DFT results

compound, space group, case, theory, remark, result, expt.
MgGaAlSe3Te, P1, -, r²SCAN, -, energy of formation -0.94 eV per atom, -
calcium nitride (Ca3N2), C2/m, "(001)-oriented surface, 15.1 Å slab", HSE06, doubtful: so small a gap may close between the k-points, calculated band gap 0.08 eV, "bulk Ca3N2 (α, anti-bixbyite, Ia-3): band gap = 1.55 eV"
Fe13Si2(100), C2/m, 11.3 Å slab, WC, -, density of states within about 0.2 eV of the Fermi level 0.938 states/eV per atom; spin polarisation near the Fermi level -4.16 %; largest spin moment on one atom 2.613 μB, -
Ta2WC3(001), I4/mmm, 6.6 Å slab, LDA, -, work function 4.05 eV, -
BaSrO2, Cmmm, -, HSE06, doubtful: the cell and its end members may not have kept one structure, energy of mixing from BaO and SrO in the P42/mnm structure 5.216 meV/atom, -
MnFe2Ni3(100), C2/m, 3.7 Å slab, PBEsol, -, calculated band gap 0.00 eV, -
PtNiO2, -, "slab model of the (11-20) surface, film thickness ~7 Å, plane indexed on the ordered lattice, Co replacing the outermost Ni atoms", r²SCAN, -, density of states within about 0.2 eV of the Fermi level 0.383 states/eV per atom; spin polarisation near the Fermi level 68.49 %; largest spin moment on one atom 2.170 μB, -
gamma-trititanium pentoxide, C2/c, "substitutional calcium impurity at the titanium site (site 2 of 2), substitution level 1/12", PBEsol, -, substitution energy -0.43 eV, -
CuNiO2, -, "slab model of the (100) surface, with a thickness of about 7 Å, orientation given in the ordered crystal's own axes", r²SCAN, -, density of states within about 0.2 eV of the Fermi level 0.247 states/eV per atom; spin polarisation near the Fermi level -33.76 %; largest spin moment on one atom 1.516 μB, -
La2Pd3CuAl4, P-4m2, "neutral copper-on-palladium antisite defect (5-fold site), 30-atom supercell", r2SCAN+D3(BJ)-ATM+SOC, -, density of states within about 0.4 eV of the Fermi level 0.665 states/eV per atom, -
Co3Ag2Cu2, I4mm, -, PBEsol, -, volume 12.5 Å³ per atom, -
wurtzite GaP, P63mc, "(11-20) surface, 7.7 Å film", LDA, -, calculated smallest direct gap 1.868 eV, "GaP (wurtzite, P63mc): band gap = 2.13 eV (nanostructure, 4 K)"
Ba4MnNi3As4N2, P1, -, MACE-MPA-0 (machine-learned potential), doubtful: the cell and its end members may not have kept one structure, energy of mixing from Ba2Ni2As2N and Ba2Mn2As2N in the C2/m structure -30.90 meV/atom, -
Ti3AlN, Cmcm, -, r2SCAN+D3(BJ), -, density of states within about 0.4 eV of the Fermi level 0.586 states/eV per atom, -
Na4InBr5(100), I4/m, 4.8 Å slab, r2SCAN+D4, -, electron affinity 2.47 eV, -
TiRu6Al5, Cmmm, -, r²SCAN, -, energy of formation -0.77 eV per atom, -